DFT results

| Crystal | Space group | Case | Theory | Result | measured |
|---|---|---|---|---|---|
| trigonal K1 Na3 P4 Th2 | P3̄m1, trigonal | - | r²SCAN+rVV10 | volume 25.6 Å^3/atom | - |
| tetragonal Nb4 Sb4 Ti1 | I4/m, tetragonal | - | LDA | calculated band gap 0.00 eV | - |
| Be-doped BP (10^18.95 cm⁻³) grown at 1100 °C with an anion share of 0.24 | - | - | HSE (25% exact exchange, 33% in cubic BN) defect energies in mass action | log₁₀ of the valence-band hole concentration in cm⁻³ 18.67; log10 concentration at the solubility limit (at./cm³) 19.08; supersaturation of the dopant -0.0727 eV | - |
| triclinic Cl1 Ga1 Se3 Zn2 | P1, triclinic | - | LDA | calculated Eg (direct) 1.45 eV | - |
| orthorhombic H2 Na1 O4 V1 | Fdd2, orthorhombic | - | r²SCAN | volume 11.0 Å^3/atom | - |
| Er2Ni2Ga | Immm | (001) surface | RPBE | ΔE_ads of undissociated N₂ at the RPBE level -0.30 eV | - |
| LaIrSb | Pnma | compare: mixture | LDA against the same mixture | formation energy with respect to competing phases (LDA) 8 meV per atom | - |
| rhombohedral lanthanum gallium oxide | - | - | r²SCAN | volume 11.8 Å^3/atom | volume 11.91 Å³/atom (diffraction) |